First-principles data

[PBE] BaCrO2 in No. 123: maximum local spin moment = 3.019 μB
[r2SCAN+D3(BJ)] Al2GaInO6 in No. 146, ε_[0001] = -2%, uniaxial: average volume per atom = 9.6 Å^3/atom
[non-SCC DFTB (tight binding)] β-silicon carbide, (001)-plane biaxial strain: -3%: average volume per atom = 10.1 Å^3/atom; vs observed: unstrained SiC (F-43m): volume = 10.35 Å³/atom (diffraction)
[PBEsol] SnO2 (stannic oxide) in No. 87: lattice parameter a = 10.69 Å, c-axis length = 3.202 Å, mass per unit volume = 5.474 g/cm^3, average nearest-neighbor distance ⟨dNN⟩ = 2.064 Å; vs observed: SnO2 (cassiterite, P42/mnm): density = 6.9 g/cm³ (specific gravity)
[rev-vdW-DF2] NbReS4 in No. 187: average volume per atom = 18.4 Å^3/atom
[LDA] AlB2-type lutetium diboride, (0001)-plane biaxial strain: -1.5%: density of states within about 0.2 eV of the Fermi energy = 0.306 states/eV per atom, ⟨vF⟩ = 6.757 10⁵ m/s
[PBE] zinc-blende cadmium telluride, (111)-plane biaxial strain: +2%: lowest optical phonon frequency at Γ (imaginary shown as negative) = 123.3 1/cm
[PBEsol] hcp iridium (remark: doubtful): ⟨vF⟩ = 5.161 10⁵ m/s